Calculated properties

Formula	Symmetry	System	Theory	Result	lab value
hexagonal As1 In1 Tb1	P6̄m2	-	PBEsol	a-axis lattice constant 4.674 Å; unit-cell parameter c 3.791 Å; ρ 8.071 g/cm³; mean nearest-neighbor separation 2.899 Å	-
tetragonal Bi3 In5	I4/mcm	pressurized to 4 GPa	r2SCAN	a-axis lattice constant 8.255 Å; unit-cell parameter c 12.59 Å; ρ 9.298 g/cm³; mean nearest-neighbor separation 3.129 Å; shortest In nearest-neighbour distance 3.117 Å; maximum first-shell bond length around indium 3.800 Å	Bi3 In5 (I4/mcm) at ambient pressure: a = 8.544, c = 12.68 Å (X-ray powder diffraction)
L21 VCo₂Si	-	-	PBE	a-axis lattice constant 5.671 Å; ρ 7.173 g/cm³; mean nearest-neighbor separation 2.455 Å	a = 5.657 Å (Heusler)
trigonal C2 N1 Nb1 W2	P3m1	(0001) in-plane biaxial strain of +1%	LDA	a-axis lattice constant 2.931 Å; unit-cell parameter c 8.467 Å; ρ 13.14 g/cm³; mean nearest-neighbor separation 2.183 Å; shortest N nearest-neighbour distance 2.172 Å; maximum first-shell bond length around nitrogen 2.252 Å	-
monoclinic Mo3 Se4 Te4 W1	Pm	(001) in-plane biaxial strain of +0.75%	rev-vdW-DF2	a-axis lattice constant 5.961 Å; lattice parameter b 3.445 Å; unit-cell parameter c 13.58 Å; ρ 7.726 g/cm³; mean nearest-neighbor separation 2.610 Å; shortest W nearest-neighbour distance 2.551 Å	-
RbVF5	Pmc21	-	PBE+U	a-axis lattice constant 5.770 Å; lattice parameter b 7.931 Å; unit-cell parameter c 10.46 Å	-
trigonal Au1 S2 Sb1	P3m1	-	PBEsol	a-axis lattice constant 4.458 Å; unit-cell parameter c 5.853 Å; ρ 6.312 g/cm³; mean nearest-neighbor separation 2.434 Å	-
Ta2WC3	C2/m	at 15 GPa	PBEsol	a-axis lattice constant 13.40 Å; lattice parameter b 3.080 Å; unit-cell parameter c 6.142 Å; ρ 15.65 g/cm³; mean nearest-neighbor separation 2.167 Å; shortest W nearest-neighbour distance 2.163 Å	-
orthorhombic ordered W₀.₅Mo₀.₅O₃	Cmm2	Cmm2 configuration 1 as starting geometry	PBEsol	a-axis lattice constant 10.72 Å; lattice parameter b 10.74 Å; unit-cell parameter c 3.882 Å; ρ 5.587 g/cm³; mean nearest-neighbor separation 1.782 Å; minimum distance from W to any other atom 1.796 Å	-
Fe4Ni	Fmmm	-0.5% biaxial strain in the (001) plane	LDA	a-axis lattice constant 2.794 Å; lattice parameter b 3.817 Å; unit-cell parameter c 19.31 Å; ρ 9.098 g/cm³; mean nearest-neighbor separation 2.365 Å; shortest Ni nearest-neighbour distance 2.365 Å	-
hexagonal Cl2 Cr1 P2 W1	P6̄m2	pressurized to 1 GPa	rev-vdW-DF2	a-axis lattice constant 2.953 Å; unit-cell parameter c 12.72 Å; ρ 6.374 g/cm³; mean nearest-neighbor separation 2.438 Å; shortest Cl nearest-neighbour distance 2.523 Å; maximum first-shell bond length around chlorine 2.523 Å	-
MoReTe4	P-6m2	at 2 GPa	rVV10	a-axis lattice constant 3.615 Å; unit-cell parameter c 13.56 Å; ρ 8.573 g/cm³; mean nearest-neighbor separation 2.741 Å; shortest Mo nearest-neighbour distance 2.762 Å; maximum first-shell bond length around molybdenum 2.762 Å	-
GeSi2O6	C222	+0.8% biaxial strain in the (001) plane	PBEsol	a-axis lattice constant 5.173 Å; lattice parameter b 9.103 Å; unit-cell parameter c 5.601 Å; ρ 2.831 g/cm³; mean nearest-neighbor separation 1.629 Å; shortest Ge nearest-neighbour distance 1.732 Å	-
tetragonal N11 Na3 V6	P4bm	-	PBEsol	a-axis lattice constant 10.44 Å; unit-cell parameter c 5.064 Å; ρ 3.180 g/cm³; mean nearest-neighbor separation 1.907 Å; shortest Na nearest-neighbour distance 2.619 Å; maximum first-shell bond length around sodium 3.160 Å	-
Pt4S3Se5	P3m1	-2.4% biaxial strain in the (0001) plane	PBE+D3(BJ)	a-axis lattice constant 3.611 Å; unit-cell parameter c 19.72 Å; ρ 9.478 g/cm³; mean nearest-neighbor separation 2.451 Å; shortest S nearest-neighbour distance 2.412 Å; maximum first-shell bond length around sulfur 2.413 Å	-
rhombohedral ordered Ga₀.₅Al₀.₅Sb	R3m	(0001) in-plane biaxial strain of -3%	LDA	a-axis lattice constant 4.165 Å; unit-cell parameter c 21.39 Å; ρ 5.275 g/cm³; mean nearest-neighbor separation 2.583 Å; shortest Al nearest-neighbour distance 2.587 Å; maximum first-shell bond length around aluminum 2.636 Å	-